First-principles data

compound; symmetry; case; theory; remark; result; experiment
VWMo; P3m1; spin-orbit: if heavy; Ziman's formula (on r2SCAN's electron-phonon coupling, with PBEsol's spin-orbit correction); -; relative increase in electron-phonon resistivity with temperature at 300 K in r²SCAN (spin-orbit correction included, if any) 0.392 % per K; -
tetragonal PbTiO₃; P4mm; -; DFT (r2SCAN); -; calculated direct gap E_g^dir 3.15 eV; -
Si₃B₄O₁₂; P1; -; r2SCAN+rVV10; -; formation energy per atom -2.75 eV atom⁻¹; -
pyrochlore Y₂Ti₂O₇; -; -; HSEsol; -; magnetic moment 0.00 Bohr magnetons per atom; -
AgInSe₂; Pmc2₁; -; r2SCAN+rVV10; -; average volume per atom 27.5 Å³/atom; AgInSe2 (I-42d): volume 27.27 Å³/atom (diffraction)
ZnGa4Sb4Te; P1; -; r2SCAN+rVV10; -; "D_calc 5.59 g cm⁻³; decomposition energy ΔE_d (compound minus competing phases) 38 meV atom⁻¹; E_coh 2.98 eV atom⁻¹"; -
NaCr2RhO8; C2/m; -; r2SCAN+U with independent particles and r2SCAN+U's gap, where absorption reaches 1 per μm; by direct transitions alone, 0.27 eV above the indirect gap; optical absorption edge taken at α = 1 μm⁻¹ 1.21 eV; -
LiGe; Cmcm; -; DFT (r2SCAN); -; "shear modulus 20 GPa; Young's modulus 50 GPa"; -